DFT results

Mg2Be17 [R-3m]
functional: r2SCAN+rVV10
bulk modulus: 103 GPa

chalcopyrite CuAlS2
functional: DFT (r2SCAN)
remark: no self-trapped carrier was found
hole self-trapping energy: 0.00 eV

BaYMg17 [R3m]
functional: DFT (r2SCAN)
bulk modulus: 37 GPa

Y8Si11 [Imm2], interstitial Be
functional: DFT (r2SCAN)
remark: with one Si atom pushed out of its site
volume that one added Be atom takes up: 5.4 Å³

Cu2MoO4 [Fddd], interstitial F
functional: the study of a defect in DD-RSH-CAM (with r2SCAN's lattice and size correction)
defect's acceptor level by DD-RSH-CAM, above the valence-band top: 2.27 eV
defect's deepest level by DD-RSH-CAM, from the nearer band edge: 1.65 eV

Na3LuF6 [R3]
functional: DFT (r2SCAN)
energy of formation: -3.53 eV per atom

Nb8Mo7SbO32 [Fmm2]
functional: hybrid DFT (HSE06)
remark: the magnetic order is undecided
largest atomic moment: 1.64 μB
lead of parallel spins over the best other order: -177 meV per magnetic atom

scheelite-type LuVO4 [I41/a], (001) surface
functional: DFT (r2SCAN)
adsorption energy of whole H2 in r2SCAN: -0.14 eV

Nb5Mo5Si6 (001) surface [Cm]
functional: DFT (r2SCAN)
surface energy: 2.55 J/m²

CuZn2GaTe4 [I-42m], neutral missing Te atom, μ_Te at the Te-rich limit
functional: DFT (r2SCAN)
defect formation energy: 2.92 eV

ZrGa3 [Pm-3m]
functional: DFT (r2SCAN)
density: 7.28 g/cm³
cohesive energy: 4.03 eV/atom
states at Fermi level: 0.36 per eV per atom

Sr2InRuO6 [P21/c]
functional: hybrid DFT (HSE06)
theoretical least direct gap: 2.66 eV

defect chalcopyrite CdGa2Te4
functional: hybrid DFT (HSE06)
theoretical least direct gap: 1.95 eV
theoretical band gap with spin-orbit coupling: 1.63 eV

BaSeO3 [P21/m]
functional: optB86b-vdW
net moment: 0.00 μB per atom

Hf2Si (211) surface [I4/mcm], sites: 1
functional: RPA, on RPBE's structures
adsorption energy of O in the RPA: -3.19 eV

Sc6N5 [C2/m], (021) surface
functional: DFT (LDA)
work function: 2.87 eV

NdSbO4 [C2/c]
functional: hybrid DFT (HSE06)
remark: 4f levels left out
theoretical band gap: 4.14 eV

Ag2BiCuO4 (1-10) surface [P1]
functional: DFT (r2SCAN)
surface energy: 0.59 J/m²

MoRu4Ga3 (001) surface [I4/mmm], slab: large
functional: DFT (r2SCAN)
adsorption energy of CO by r2SCAN: -1.399 eV

hexagonal perovskite Ba5Ta4O15
functional: DD-RSH-CAM with spin-orbit coupling
theoretical excess of the least direct gap over the band gap by DD-RSH-CAM: 0.00 eV

monoclinic Dy2O3 [C2/m], interstitial F
functional: the study of a defect (r2SCAN, against HSE06's band edges)
defect's formation energy in mid-gap, under the growth that favours it: 0.37 eV
interstitial's formation energy in mid-gap, from its element: -3.24 eV

HfCoGa [P-62m], (11-21) surface
functional: DFT (r2SCAN)
adsorption energy of H by r2SCAN: -1.11 eV
adsorption energy of CH3 by r2SCAN: -0.37 eV
adsorption energy of H less that of CH3 by r2SCAN: -0.73 eV

Ag2CdSnS4 [I-42m]
functional: r2SCAN+rVV10
elongation of the equilibrium shape: 1
flatness of the equilibrium shape: 1.41
share of the equilibrium shape on its main form of face: 29 %
mean surface energy of the equilibrium shape: 0.55 J/m²
formation energy of a 5 nm particle: -0.326 eV per atom
sphericity of the equilibrium shape: 0.93

HfNb4Sb4 [I4/m]
functional: DFT (PBEsol)
shear modulus: 63 GPa
Young's modulus: 158 GPa

NaAgO [I4/mmm]
functional: DFT (r2SCAN)
energy of formation: -0.92 eV per atom

Sc3CO2 [Immm], face: (0 1 0)
functional: DFT (r2SCAN)
surface energy of the lowest termination of (010): 1.35 J/m²
work function of the lowest termination of (010): 1.65 eV

CaMg2As2 [P-3m1]
functional: DFT (r2SCAN)
volume: 23.2 Å³ per atom
experiment: volume = 23.26 Å³/atom (diffraction)

Ag2MgSnS4 [I-42m], NM calculation
functional: DFT (r2SCAN)
density: 4.23 g/cm³
cohesive energy: 3.47 eV/atom

YZr2N3 [P-3m1]
functional: phonons alone in r2SCAN, at 300 K
mean free path of electrons at 300 K in r2SCAN: 6.5 nm

Zr2Ir [I4/mcm]
functional: DFT (r2SCAN)
shear modulus: 35 GPa
Young's modulus: 96 GPa

Pd3Ag5 [R-3m]
functional: DFT (r2SCAN)
bulk modulus: 132 GPa

Cr3AlC2 (10-10) surface [P63/mmc]
functional: DFT (r2SCAN)
remark: on (10−10), with the saddle 0.16 eV below the gas
barrier to splitting gaseous H2 in r2SCAN: 0 eV